At the HSE06+D3(BJ) level, Ga4Te3Se (space group P3m1, No. 156) shows a calculated direct gap Eg,dir of 0.982 eV. According to HSE06 hybrid DFT, RbTaSe2 (space group P-6m2) has a calculated direct gap Eg,dir of 1.255 eV and a hole effective mass (harmonic mean over directions) of 0.544 m_0. According to r2SCAN meta-GGA, Li4SrAs2 (space group R-3m, No. 166) has a calculated direct gap Eg,dir of 1.970 eV. At the DD-RSH-CAM level, Zn2SiO4 phase III (shear strain of +1.5% between the [001] and [010] directions) shows a calculated direct gap Eg,dir of 7.085 eV. In the lab, unstrained Zn2SiO4 (willemite, R-3) shows a band gap of 5.4 eV. At the HISS level, Ge13C (space group I-4m2) (+2% biaxial strain in the (001) plane, other dimensions held) (remark: doubtful) shows a calculated direct gap Eg,dir of 0.329 eV. According to HSE12s, Ge3Si5 (space group R3m, No. 160) (ε_[0001] = +1.6%, uniaxial) has a calculated direct gap Eg,dir of 1.573 eV, an energy relative to the unstrained structure of 3.059 meV per atom and a stress along the uniaxial loading direction (positive for tension) of 2.905 GPa. According to DFT (PBEsol), tetragonal SrC2 (space group I4/mmm, No. 139) (-1.2% (110) biaxial strain) has a calculated direct gap Eg,dir of 2.209 eV. At the GW (G0W0 from r2SCAN) level, MgHg2ZnTe4 (space group P3m1, No. 156) (shear strain of +3.38% between the [11-20] and [0001] directions) shows a calculated direct gap Eg,dir of 0.836 eV. According to DFT-LDA, ZnCd4S2Se3 (space group R3m, No. 160) (+2% (0001) biaxial strain, out-of-plane dimension fixed) has a calculated direct gap Eg,dir of 0.436 eV. According to r2SCAN meta-GGA, Cs2AuCl (space group Cmcm, No. 63) (+2.4% (001) biaxial strain, out-of-plane dimension fixed) has a calculated direct gap Eg,dir of 0.894 eV. At the HSE06 hybrid DFT level, B3NP2 (space group Imm2, No. 44) (+3% strain along [010], no Poisson relaxation) shows a calculated direct gap Eg,dir of 1.879 eV. According to WC, TiO2 (space group Pna21, No. 33) (ε_[010] = -1%, uniaxial) has a calculated direct gap Eg,dir of 3.331 eV. In the lab, unstrained TiO2 (anatase, I41/amd) shows a smallest direct gap of 3.98 eV (experiment quoted from earlier work). According to M05-2X, KAg2PO3S (space group Cm, No. 8) (at the lattice parameters of KNa2PO3S) has a calculated direct gap Eg,dir of 6.482 eV. At the HSE06 hybrid DFT level, Cs2Ag2ZrS3Se (space group P1) shows a calculated direct gap Eg,dir of 3.488 eV. According to PBEsol+D3(BJ)-ATM, CsAgMgTe2 (space group I-4m2, No. 119) (ε_[100] = -1.5%, uniaxial) has a calculated direct gap Eg,dir of 1.734 eV. At the r2SCAN-L level, ZrSiC2 (space group Cm, No. 8) shows a calculated direct gap Eg,dir of 0.570 eV. At the rSCAN level, KH (space group Pm-3m, No. 221) (at the lattice parameters of RbH) shows a calculated direct gap Eg,dir of 3.905 eV. According to HSE06 hybrid DFT, Na2YInO4 (space group P2/m, No. 10) has a calculated direct gap Eg,dir of 4.228 eV, a G_Hill of 57.26 GPa, a VRH-averaged elastic modulus E of 143.1 GPa, a Poisson's ratio (Hill) of 0.250, an aggregate compressional wave velocity VP of 5.877 km s⁻¹ and a shear sound speed (polycrystalline) of 3.394 km s⁻¹. According to DD-RSH-CAM, Mg3SSe2 (space group Immm, No. 71) (+2% (001) biaxial strain, out-of-plane dimension fixed) has a calculated direct gap Eg,dir of 3.188 eV. At the r2SCAN meta-GGA level, NbFeAs (space group F-43m) shows a calculated direct gap Eg,dir of 1.531 eV. At the rMGGAC level, NaAlS2 (space group I-4m2, No. 119) shows a calculated direct gap Eg,dir of 4.035 eV. At the rVV10 level, AsSeCl (space group C2/m, No. 12) (pressure: 2 GPa) shows a calculated direct gap Eg,dir of 1.291 eV. According to ωB97X, ilmenite-type MgGeO3 (ε_[0001] = -0.5%, uniaxial) has a calculated direct gap Eg,dir of 11.18 eV. Experimentally, unstrained MgGeO3 (Pbca) has an optical gap of 5.68 eV (polycrystal, 295 K, diffuse reflectance). According to HSE06 hybrid DFT, TlInSeCl6 (space group I-4, No. 82) (-2.4% strain along [001], no Poisson relaxation) has a calculated direct gap Eg,dir of 3.062 eV.